First-principles data

Compound; Symmetry; Functional; Remark; Calculated energy gap [eV]; experiment
monoclinic C22H16O2; Pc; r²SCAN+rVV10; -; 2.37; -
rhombohedral HgCa3Br8; R-3m; HSE06 hybrid DFT; -; 2.83; -
AgNiF3; R-3c; HSE06 hybrid DFT; -; 3.99; -
monoclinic ordered AgTe0.5S0.5; C2; HSE06 hybrid DFT; -; 0.00; -
BaSrYNbO6; P-1; HSE06 hybrid DFT; -; 4.72; -
triclinic C21H18O7; P1; HSE06 hybrid DFT; -; 2.50; -
cubic MgSrBaTeO6; F-43m; GW (G0W0 from r²SCAN); -; 5.09; -
tetragonal Ra2H2Te; I4/mmm; HSE06 hybrid DFT; -; 2.60; -
MnCr2Ti3(PO4)6; P1; HSE06 hybrid DFT; -; 1.83; -
triclinic NH6FeAs2O8; P-1; HSE06 hybrid DFT; -; 3.73; -
orthorhombic Mn3ClF5; Cmmm; r²SCAN+U; -; 3.44; -
tetragonal Cr3O4; I41/amd; HSE06 hybrid DFT; -; 2.75; -
monoclinic TiCaRbBr6; C2/c; r²SCAN+U+rVV10; -; 1.74; -
Zn3(BO3)2; P-1; HSE06 hybrid DFT; -; 4.85; -
triclinic KEuSO4F; P-1; HSE06 hybrid DFT; -; 3.15; -
monoclinic WRbCl6; C2/c; HSE06 hybrid DFT; -; 1.32; -
NaInO2; R-3m; GW (G0W0 from r²SCAN); -; 4.23; band gap = 3.9 eV (rhombohedral delafossite, powder, diffuse reflectance spectroscopy)
orthorhombic Sn2CoSc2; Ibam; r2SCAN meta-GGA; -; 0.00; -
monoclinic PuCu2Rb2S4; C2/m; HSE06 hybrid DFT; -; 0.99; -
trigonal ErH3; P-3c1; HSE06 hybrid DFT; 4f levels left out; 0.15; -
triclinic C8H3Cl3N2O2; P-1; HSE06 hybrid DFT; -; 3.88; -
LaAcS3; Pnma; r²SCAN+rVV10; -; 1.48; -
tetragonal Zn4Ag3Mn; P4/mmm; r2SCAN meta-GGA; -; 0.00; -
trigonal WNbAgO6; P-31c; r2SCAN meta-GGA; -; 1.85; -
monoclinic SnLa4PS2; P2/m; r²SCAN+rVV10; -; 0.00; -
monoclinic C18H8N4O2; C2/m; HSE06 hybrid DFT; -; 2.79; -
triclinic C20H32CoN10O8; P-1; r²SCAN+rVV10; -; 1.84; -
ZnNi9O10; P-1; r²SCAN+U; -; 3.04; -
Ba2CuPO; P21/m; HSE06 hybrid DFT; -; 1.33; -
cubic TiZrCaSrO6; F-43m; HSE06 hybrid DFT; -; 4.02; -
tetragonal SnMgAg2S4; I-4; HSE06 hybrid DFT; -; 1.93; -
FeCr2S4; C2/m; HSE06 hybrid DFT; -; 1.58; -